First-principles data

an optimally tuned hybrid with spin-orbit coupling gives LiTeO₃ [R3] a calculated band gap of 2.92 eV. HSE gives Ho₂SrTe₄ [Pnma] (remark: 4f levels left out) a calculated band gap of 1.39 eV. HSE predicts that RuB144O23 [P3m1] has a calculated band gap of 1.69 eV. r²SCAN+rVV10 predicts that a (001)-oriented surface of Tl₅Th₃ [Cmcm] has a surface formation energy of 1.23 J/m². r²SCAN predicts that a (415̄0)-oriented surface of Al₁₃ScAs₁₄ [R3] has a molecular H₂ adsorption energy (DFT, r2SCAN) of -0.24 eV. the study of a defect (r²SCAN, against HSE06's band edges) predicts that interstitial H in LaZnSbO [P4/nmm] has a defect formation energy at mid-gap under the most favorable growth conditions of 1.76 eV. r²SCAN+rVV10 gives CsTa20Te3Se5 [Cm] a crystal density of 11.09 g/cm³, an energy relative to the most stable decomposition products of 35 meV atom⁻¹, a cohesive energy of 6.83 eV/atom and an electronic density of states at the Fermi level N(EF) of 0.54 per eV per atom. r²SCAN+rVV10 gives CsSbSe2 [P-1] a bulk modulus of 18 GPa. r²SCAN predicts that a (101̄0)-oriented surface of strontium oxide [P6₃/mmc] has an E_vac − E_VBM of 3.64 eV. r²SCAN gives dicesium disulfide [Immm] a crystal density of 3.18 g/cm³, an energy relative to the most stable decomposition products of -53 meV atom⁻¹ and a cohesive energy of 2.95 eV/atom. Experiment gives it a density of 3.83 g/cm³. r²SCAN gives Sn₄CdLi₈Te₃S₁₀ [C2] a volume per atom of 24.5 A^3/atom. r²SCAN+rVV10 predicts that CuBTe₂ [I4̄2d] has a crystal density of 6.40 g/cm³, an energy relative to the most stable decomposition products of 138 meV atom⁻¹ and a cohesive energy of 3.76 eV/atom. r²SCAN+rVV10 predicts that Li₃B₁₃N₁₄ [Pm] has a volume per atom of 8.8 A^3/atom. r²SCAN predicts that MnCoS₂ [I4̄2d] has a modulus of elasticity in shear of 25 GPa and an elastic modulus of 67 GPa. r²SCAN predicts that Mo₂AlCuO₈ [P1̄] has a volume per atom of 15.0 A^3/atom. r²SCAN predicts that CuNa₄Cl₅ [C2/m] has a hole polaron level depth (ε_pol − E_VBM) of 1.78 eV and a hole self-trapping energy of 0.97 eV. a learned potential, on a structure that the potential relaxed and DFT didn't gives WFeB6 [Pmmn] an equilibrium volume V0 from ML force field relaxation only (no DFT relaxation) of 7.90 A^3/atom, a MLFF formation energy E_form of the MLFF-optimised structure without DFT re-optimisation of -0.087 eV/atom and a machine-learned force field energy above the hull of competing phases (MLFF-optimised geometry, not optimised by DFT) of 107 meV atom⁻¹. HSE predicts that R-niobium(V) oxide has a calculated band gap of 3.72 eV. As measured, Nb2O5 (phase not stated) has a band gap of 3.4 eV (n-type). r²SCAN+D4 gives Sb4PoTe2 [R-3m] an E_form of 0.00 eV/atom. r²SCAN gives a (001)-oriented surface of Mg₂CaLi₄Ge₂N₆ [P1̄] an E_vac − E_VBM of 3.87 eV. HSE gives zinc-blende aluminum arsenide a calculated min. direct gap of 2.87 eV. In experiments on it, the smallest direct gap is 3.02 eV (zincblende, 300 K). HSE gives trirutile manganese antimonate a calculated min. direct gap of 1.11 eV, a crystal density of 6.25 g/cm³ and an energy relative to the most stable decomposition products of 12 meV atom⁻¹. Measurements on MnSb2O6 (P321) find a band gap of 1.78 eV (nanostructure, photoacoustic spectroscopy). r²SCAN gives In₂CdLi₄GeTe₂S₆ [P2] a net magnetization of 0.00 Bohr magnetons per atom. r²SCAN predicts that TiB2 [C2/m] has a net magnetization of 0.00 Bohr magnetons per atom.